Calculated properties

Q: What does DFT-r2SCAN give for Hf2NbC3 in C2/m?
A: The average volume per atom is 12 A^3/atom.

Q: What does DFT-PBEsol give for Sc$_2$MgSe$_4$ in No. 160 (remark: without LO-TO splitting)?
A: The maximum zone-center phonon frequency (no LO-TO splitting) is 318 cm^-1.

Task: estimate the DFT (LDA) result for Li$_4$OI$_2$ in No. 139 (fixed Li$_4$OBr$_2$ cell).
Answer: static dielectric constant 9

Q: What does r2SCAN+D4 give for In5As2Sb3 in Imm2 (-4.5% biaxial strain in the (001) plane)?
A: The strain energy E$_s$ is 30.59 meV per atom and the average in-plane normal stress (+ tensile, − compressive) is -3.570 GPa.

Q: What does rMS-RPBEl give for CdBiS2Br in C2/m?
A: The average volume per atom is 27 A^3/atom.
When it is measured, the volume is 24.94 Å³/atom (293 K, diffraction).

Task: estimate the PET-OMat-S (machine-learned potential) result for KHBr$_2$ in No. 166 (-2.4% [1$\bar{1}$00] uniaxial strain).
Answer: strain energy E$_s$ 0.420 meV per atom and uniaxial stress (tension positive) -0.141 GPa

Q: What does AM05 give for AuGeBi in No. 156?
A: The calculated energy gap is 0.0 eV.

Q: What does WC give for KSbO$_2$ in No. 15 (remark: doubtful: it includes the strain energy of another functional's geometry)?
A: The formation enthalpy is -1.6 eV per atom.